First-principles data

Within r²SCAN+D3(BJ)+SOC, AgW₅ [#65] is found to have a density of electronic states g(E) within roughly 0.2 eV on either side of the Fermi level of 0.690 states/eV per atom.
Within r2SCAN, Mo₂ZrCN₂ [#107] is found to have a density of electronic states g(E) within roughly 0.2 eV on either side of the Fermi level of 0.408 states/eV per atom, a ħω_p (directional average) of 5.571 eV, an in-plane Drude plasma frequency of 6.777 eV, a Drude ħω_p (c-axis component) of 1.120 eV, a product of resistivity and electron mean free path, averaged over directions of 9.219 10⁻¹⁶ Ω m² and a basal-plane ρλ of 6.271 10⁻¹⁶ Ω m².
Experiment gives unstrained AlCo2Nb (Fm-3m) an ordered moment of 0.67 μB (for Co). Heusler AlCo₂Nb [#225] (+1.6% isotropic strain within the (001) plane) was studied in r2SCAN, where its density of electronic states g(E) within roughly 0.2 eV on either side of the Fermi level equals 0.214 states/eV per atom, its mean Fermi velocity ⟨v_F⟩ equals 4.476 10⁵ m/s, its electron spin polarization in an energy window around E_F equals 99.94 %, its largest local spin magnetic moment μ_spin equals 1.201 μB, its E_strain equals 6.604 meV atom⁻¹ and its average of the two in-plane principal stresses (tension taken as positive) equals 5.026 GPa.
Within vdW-DF3-opt2, CrV₂Nb₃ [#65] (+1.2% isotropic strain within the (001) plane) is found to have a density of electronic states g(E) within roughly 0.2 eV on either side of the Fermi level of 1.464 states/eV per atom.
Within r²SCAN+D3(BJ), Cu₂SiSe₃ [#44] is found to have a density of electronic states g(E) within roughly 0.2 eV on either side of the Fermi level of 0.075 states/eV per atom.
Cu₃Ru [#187] was studied in HISS+SOC, where its density of electronic states g(E) within roughly 0.2 eV on either side of the Fermi level equals 0.463 states/eV per atom.
Within PBEsol, InPdSr [#12] is found to have a density of electronic states g(E) within roughly 0.2 eV on either side of the Fermi level of 0.588 states/eV per atom, a Hill-averaged shear modulus G_H of 17.72 GPa, a VRH Young's modulus of 47.76 GPa, a ħω_p (directional average) of 4.139 eV, a product of resistivity and electron mean free path, averaged over directions of 16.52 10⁻¹⁶ Ω m² and a VRH Poisson's ratio of 0.347.
Within MN15-L, AlInPSb [#160] (with the lattice vectors of GaAlPSb) is found to have a density of electronic states g(E) within roughly 0.2 eV on either side of the Fermi level of 0.076 states/eV per atom.
Ag₃Hg₂ [#12] was studied in vdW-DF-cx, where its density of electronic states g(E) within roughly 0.2 eV on either side of the Fermi level equals 0.246 states/eV per atom.
Within WC, Hf4CuC2S [P-6m2] is found to have a density of electronic states g(E) within roughly 0.2 eV on either side of the Fermi level of 0.588 states/eV per atom.
Cu4Bi [I4/m] was studied in SOGGA, where its density of electronic states g(E) within roughly 0.2 eV on either side of the Fermi level equals 0.309 states/eV per atom.
rock salt ZrN (under uniaxial strain of -1.5% in the [111] direction) was studied in LDA, where its density of electronic states g(E) within roughly 0.2 eV on either side of the Fermi level equals 0.309 states/eV per atom, its mean Fermi velocity ⟨v_F⟩ equals 10.59 10⁵ m/s, its E_strain equals 2.825 meV atom⁻¹ and its σ_uniaxial (tensile > 0) equals -5.184 GPa.
Within MN12-SX, C15 Cr₂Ta (+2% uniaxial deformation along [111], cell otherwise fixed) is found to have a density of electronic states g(E) within roughly 0.2 eV on either side of the Fermi level of 0.488 states/eV per atom.
Within r²SCAN+rVV10, CoRuLaB₂ [#119] is found to have a density of electronic states g(E) within roughly 0.2 eV on either side of the Fermi level of 0.283 states/eV per atom.
Au₂Y₂Te [#187] was studied in MN15-L, where its density of electronic states g(E) within roughly 0.2 eV on either side of the Fermi level equals 1.068 states/eV per atom.
Within LDA, Al2Y [I4/mmm] is found to have a density of electronic states g(E) within roughly 0.2 eV on either side of the Fermi level of 0.687 states/eV per atom and a mean Fermi velocity ⟨v_F⟩ of 5.293 10⁵ m/s.